Simulation summary

| Formula | Space group | System | Theory | Remark | Result | expt. |
|---|---|---|---|---|---|---|
| orthorhombic Al6 Ni1 | Cmcm | - | revPBE | - | computed band-gap energy 0.00 eV | - |
| orthorhombic Mo1 W1 | Cmme | -0.8% (001) biaxial strain | PBEsol | without LO-TO splitting | top zone-centre optical mode 256 cm^-1 | - |
| rhombohedral Al3 As1 Ga1 P3 | R3m | [0001] axis strained by +3%, remaining dimensions unchanged | PBEsol | - | hole effective mass (harmonic mean over directions) 0.288 m_e; elastic strain energy 9.074 meV/atom; applied uniaxial stress (σ > 0 for tension) 4.614 GPa | - |
| trigonal Se1 Te3 Zr2 | P3m1 | +1% biaxial strain parallel to (0001), zero out-of-plane strain | rev-vdW-DF2 | - | nearest-neighbor distance averaged over all atoms 2.860 Å; minimum first-shell distance around Zr 2.721 Å; longest Zr bond length in the first coordination shell 2.964 Å | - |
| monoclinic cobalt thiophosphate | C2 | - | LDA | not the ground state; doubtful | net spin moment 0.00 μ_B/atom | - |
| hexagonal C2 Nb1 Ta1 | P-6m2 | at 3 GPa | WC | - | mean atomic volume 11.0 Å^3/atom | - |
| tetragonal C1 Cr1 Mo1 | I-4m2 | constrained to the WMoC lattice | r2SCAN+rVV10 | - | electronic density of states near the Fermi level (within about 0.2 eV) 0.793 states/eV per atom | - |
| tetragonal hafnium zirconate | P-4m2 | +1.5% (001) biaxial strain | PBE | - | mean atomic volume 11.6 Å^3/atom | - |
| Ag3Cu3Sn2 | R3m | - | PET-OMat-S (machine-learned potential) | - | mean atomic volume 17.2 Å^3/atom | - |
| hexagonal Fe1 I3 O9 | P63 | - | PBEsol | not the ground state | net spin moment 0.38 μ_B/atom | - |
| monoclinic Co2 Ge1 Ni2 Si3 | Pm | -1.5% (001) biaxial strain | vdW-DF | - | mean atomic volume 12.9 Å^3/atom | - |
| Cu3BiS3 | P212121 | - | PBE | - | computed band-gap energy 0.65 eV | optical gap 1.45 eV (approximate value) |
| In3GaAl2N6 | P3m1 | +1.5% uniaxial strain along [1-100], other dimensions held | PBEsol | - | nearest-neighbor distance averaged over all atoms 1.986 Å; minimum first-shell distance around Ga 1.931 Å; longest Ga bond length in the first coordination shell 2.030 Å | - |
| NiBr2 | R-3m | +0.8% biaxial strain in the (0001) plane | CHGNet 0.3.0+D3(BJ) (machine-learned potential) | - | elastic strain energy 0.554 meV/atom; half-trace of the in-plane stress tensor (compression negative) 0.485 GPa | - |
| Ba2TiSnO6 | P4mm | +1.5% uniaxial strain along [110] | PBEsol | - | mean atomic volume 13.6 Å^3/atom | - |
| monoclinic Ag1 H4 O4 Sb1 | P2/m | - | PBE+D3(BJ) | - | hole effective mass (harmonic mean over directions) 1.621 m_e | - |
| orthorhombic Mo1 S8 W3 | Imm2 | - | GFN1-xTB (tight binding) | - | computed band-gap energy 1.78 eV | Mo0.25W0.75S2 (alloy, P63/mmc): band gap 2.27 eV (1 layer, 300 K, scanning tunnelling spectroscopy) |
| tetragonal O6 Ru1 Sr2 Zr1 | P4/mmm | - | SevenNet-0 (machine-learned potential) | - | shear modulus (VRH average) 67.81 GPa; isotropic Young's modulus in the Voigt–Reuss–Hill (VRH) scheme 176.8 GPa; c11 273.2 GPa; c12 88.80 GPa; c13 90.65 GPa; c33 267.1 GPa | - |
| orthorhombic Ge1 Sb1 Sc1 Te4 | Cmme | - | LDA | - | computed band-gap energy 0.00 eV | - |
| tetragonal Re1 Rh1 | P4/mmm | - | PBE | - | electronic density of states near the Fermi level (within about 0.2 eV) 0.948 states/eV per atom; avg. Fermi velocity v_F 5.045 10⁵ m/s | - |
| monoclinic Al1 Ga3 O6 | Cm | -1.6% (001) biaxial strain | PBEsol | - | computed band-gap energy 2.85 eV | Al0.5Ga1.5O3 (alloy, monoclinic beta, C2/m): band gap 5.15 eV (film, XPS energy loss onset) |
| MnFe2PdB2 | Cmm2 | - | SevenNet-l3i5 (machine-learned potential) | - | mean atomic volume 10.0 Å^3/atom | - |
| Hf5SiN8 | F-43m | - | PBEsol | - | mean atomic volume 12.2 Å^3/atom | - |
| PtNi3Ge4 | Pmc21 | - | SevenNet-0 (machine-learned potential) | - | heat of formation -0.35 eV per atom | - |
| tetragonal Cl2 K1 Na1 | P4/mmm | - | r²SCAN | - | heat of formation -2.10 eV per atom | - |
| Au2In3Sb | R3m | - | SCAN | doubtful: it includes the strain energy of another functional's geometry | heat of formation -0.30 eV per atom | - |
| tetragonal Fe3 K5 O6 | I-42d | - | r²SCAN | - | net spin moment 0.21 μ_B/atom | - |
| orthorhombic C2 Ca1 O6 Sr1 | Pmc21 | +2.25% (001) biaxial strain | PBE | - | mean atomic volume 13.1 Å^3/atom | unstrained C2 Ca1 O6 Sr1 (Pmc21): volume 12.24 Å³/atom (diffraction) |
| tetragonal Ba2 O6 Pb1 Ti1 | P4/mmm | - | PBEsol | - | mean atomic volume 14.3 Å^3/atom | - |
| rhombohedral scandium sesquioxide | R-3c | +2% axial strain in the [0001] direction | PBEsol | - | avg. transverse strain ε_T -0.494 % | - |
| orthorhombic bismuth selenide chloride | Pnma | at 4.5 GPa | PBE0@PBE | - | computed minimum direct energy gap 2.545 eV | - |
| InAlN2 | Pmn21 | - | PW91 | - | computed band-gap energy 1.12 eV | Al0.5In0.5N (alloy, wurtzite, P63mc): optical gap 2.56 eV (film, sputtered on sapphire, degenerate n-type 10^20-10^21 cm-3, Burstein-Moss shifted) |